{"formula": "Ca4Ta6O19", "sg": "I23", "xc": "HSE", "theoretical minimum vertical gap between the valence and conduction bands [eV]": 4.32, "theoretical Eg (with SOC) [eV]": 4.33}
{"formula": "marshite (copper(I) iodide)", "xc": "HSE", "theoretical minimum vertical gap between the valence and conduction bands [eV]": 2.67, "theoretical Eg (with SOC) [eV]": 2.44, "lab value": "band gap = 3.1 eV (approximate value), band gap = 3.0 eV (approximate)"}
{"formula": "monoclinic Mg2ZrO4", "sg": "#12", "xc": "HSE", "theoretical minimum vertical gap between the valence and conduction bands [eV]": 5.57, "theoretical Eg (with SOC) [eV]": 5.57}
{"formula": "trigonal ordered In0.5Ga0.5Se0.5S0.5", "sg": "#164", "xc": "HSE", "theoretical minimum vertical gap between the valence and conduction bands [eV]": 1.56}
{"formula": "Hg2CdTe2S", "sg": "Imm2", "xc": "HSE", "theoretical minimum vertical gap between the valence and conduction bands [eV]": 0.42, "theoretical Eg (with SOC) [eV]": 0.26}
{"formula": "tetragonal Cs2GeI4", "sg": "#139", "xc": "HSE06+D3", "theoretical minimum vertical gap between the valence and conduction bands [eV]": 1.23, "theoretical Eg (with SOC) [eV]": 1.09, "mass density [g cm⁻³]": 4.51, "formation energy ΔEcp relative to the most competing phases [meV per atom]": 9}
{"formula": "orthorhombic lead sulfide (PbS)", "sg": "#63", "xc": "HSE", "theoretical minimum vertical gap between the valence and conduction bands [eV]": 1.61, "theoretical Eg (with SOC) [eV]": 1.22, "lab value": "PbS (Fm-3m): band gap = 0.4 eV (298 K); PbS (rocksalt, Fm-3m): smallest direct gap = 0.41 eV (300 K, direct)"}
{"formula": "orthorhombic BaMgTe2O7", "sg": "#40", "xc": "HSE06+D3", "theoretical minimum vertical gap between the valence and conduction bands [eV]": 4.11, "theoretical Eg (with SOC) [eV]": 4.09, "mass density [g cm⁻³]": 5.85, "formation energy ΔEcp relative to the most competing phases [meV per atom]": -11}
{"formula": "orthorhombic silver thiophosphate (Ag3PS4)", "sg": "#31", "xc": "HSE", "theoretical minimum vertical gap between the valence and conduction bands [eV]": 2.21, "theoretical Eg (with SOC) [eV]": 2.20, "mass density [g cm⁻³]": 4.56, "formation energy ΔEcp relative to the most competing phases [meV per atom]": -30, "lab value": "band gap = 2.43 eV (powder, diffuse reflectance)"}
{"formula": "tetragonal La2MoO6", "sg": "#121", "xc": "HSE", "theoretical minimum vertical gap between the valence and conduction bands [eV]": 5.12, "lab value": "band gap = 3.65 eV (powder, absorption edge from reflection spectrum)"}
{"formula": "monoclinic CaCo4O8", "sg": "#12", "xc": "r2SCANh", "theoretical minimum vertical gap between the valence and conduction bands [eV]": 1.65, "mass density [g cm⁻³]": 4.54, "formation energy ΔEcp relative to the most competing phases [meV per atom]": 39}
{"formula": "chalcopyrite AgInS2", "sg": "I-42d", "xc": "HSE", "theoretical minimum vertical gap between the valence and conduction bands [eV]": 1.47, "theoretical Eg (with SOC) [eV]": 1.46, "lab value": "band gap = 1.87 eV (chalcopyrite, direct), band gap = 1.91 eV (chalcopyrite, 300 K, direct, unpolarised light, photoconductivity)"}